Computed values

orthorhombic Cs2Te [Pnma, #62]
functional: Boltzmann equation in r²SCAN
remark: relaxed again to an a axis 11% longer than its try's
mean relative phonon linewidth at 300 K (BTE, r2SCAN): 8.10 %

monoclinic GaAgTeS [Cc, #9]
functional: perturbation theory (r²SCAN)
ε_inf specified in the AMSET settings: 8.1

hexagonal Be3SrO4 [P-62c, #190], (20-23) surface
functional: DFT-r2SCAN
surface energy γ: 1.3 J/m^2

tetragonal NbHfN2 [P4/mmm, #123]
functional: DFT-r2SCAN
formation enthalpy: -1.5 eV per atom

monoclinic CdCu2SiSe2S2 [C2, #5]
functional: a thermal average over PBEsol's bands (fitted to HSE06's)
electron conductivity mass m*_c from the HSE06 band structure: 0.194 m_0

inverse trirutile Cr2TeO6, (210) surface
functional: DFT-r2SCAN
remark: may be polar
surface energy γ: 1.5 J/m^2

orthorhombic ZrSb [Cmcm, #63]
functional: Meep, on r²SCAN
ER of the wire-grid polarizer (WGP) at 365 nm: 32.7 dB
365 nm transmittance as a wire-grid polarizer: 64 %

monoclinic In3LaS6 [P2_1/m, #11]
functional: strained cells' stresses (r²SCAN+rVV10)
AMSET input longitudinal modulus: 112 GPa

orthorhombic Si2Se [Cmcm, #63]
functional: r²SCAN+D4
theoretical density: 3.27 g/cm^3
decomposition energy (negative if stable): 53 meV per atom

trigonal Sn2S3 [P-3m1, #164]
functional: Eliashberg theory (on r²SCAN's linear response, with PBEsol's spin-orbit correction)
clean-limit coherence length (r2SCAN, with any SOC correction): 551 nm
r2SCAN λ⟨ω²⟩ with spin-orbit correction where applied: 113 meV²
logarithmic average phonon frequency ω_log: 7.5 meV

PrGa [Cmcm]
functional: DFT-r2SCAN
atomic volume: 27 A^3/atom
observed: volume = 26.45 Å³/atom (diffraction)

Ga3Sc2La3O12 garnet
functional: DFT-r2SCAN
formation enthalpy: -3.2 eV per atom

cubic ordered ZnSe0.75S0.25 [P-43m, #215], temperature: 300, grain: 20, mass of: S, mass: 16.0
functional: Boltzmann equation in the hybrid HSE06, with S's mass set to 16
κ_C/(κ_P + κ_C) at T = 300 K (phonon BTE, HSE06, mass substitution on one element): 1.75 %
four-phonon scattering fraction for heat-carrying phonons at 300 K (BTE, HSE06, one element's mass changed): 14.7 %
MFP above which phonons carry half of the heat at 300 K (HSE06 Boltzmann transport, mass of one element altered): 171.0 nm
a-axis lattice thermal conductivity at 300 K (BTE, HSE06, atomic mass of one element modified): 16.32 W/m-K
HSE06 phonon thermal conductivity in the b direction at 300 K from Boltzmann transport theory with one element's mass artificially altered: 16.32 W/m-K
c-axis lattice thermal conductivity κ_l at T = 300 K from Boltzmann transport with the HSE06 hybrid functional and a modified mass for one element: 16.32 W/m-K

monoclinic ordered Ga0.75Al0.25N [Pm, #6]
functional: DFT-HSE06
frequency of the highest optical mode at Γ calculated with the HSE06 hybrid functional, neglecting LO–TO splitting: 724 cm⁻¹
HSE06 differential Raman cross section per unit volume of the most intense peak between 150 and 450 cm⁻¹: 3.8 10⁻⁹ per cm and steradian
HSE06 differential Raman cross section per unit volume summed over all non-LO lines between 150 and 450 cm⁻¹: 16.0 10⁻⁹ per cm and steradian
HSE06 peak area of the strongest Raman mode in the 150–450 cm⁻¹ region, normalized to the area of the entire spectrum: 3 %

tetragonal Zr2ScSb [I-4, #82]
functional: DFT-r2SCAN
shear modulus μ: 47 GPa
elastic modulus: 121 GPa

monoclinic Y2Ge2O7 [P2_1/c, #14], (100) surface
functional: DFT-r2SCAN
surface energy γ: 1.1 J/m^2

orthorhombic OsNbB [Pbam, #55]
functional: r²SCAN, from the optical spectrum
intraband plasma frequency: 2.79 eV

C15 Al2Gd, (211) surface
functional: DFT-r2SCAN
surface energy γ: 1.4 J/m^2

ZrOSe [P213]
functional: DFT-r2SCAN
theoretical density: 6.19 g/cm^3
decomposition energy (negative if stable): 34 meV per atom
E_coh: 6.31 eV per atom

dolomite-type BaTiB2O6 [R-3, #148]
functional: DD-r²SCANH with spin-orbit coupling
minimum direct energy gap less the fundamental gap with the dielectric-dependent hybrid DD-r²SCANH: 0.00 eV

Cs2WO4 [Pnma], (201) surface
functional: r²SCAN+rVV10
surface energy γ: 0.4 J/m^2

orthorhombic NbTiB [Cmcm, #63], spin-orbit: if heavy
functional: r²SCAN with the coupling to phonons
r2SCAN electronic specific heat coefficient γ, including any spin-orbit correction: 11.74 mJ/(mol K²)

monoclinic AlNi3Li2O6 [C2, #5]
functional: r²SCAN+U
atomic volume: 9 A^3/atom

Al2Ti5C3 MAX phase
functional: phonons alone in PBEsol, at 300 K
electronic mean free path ℓ at T = 300 K: 12.6 nm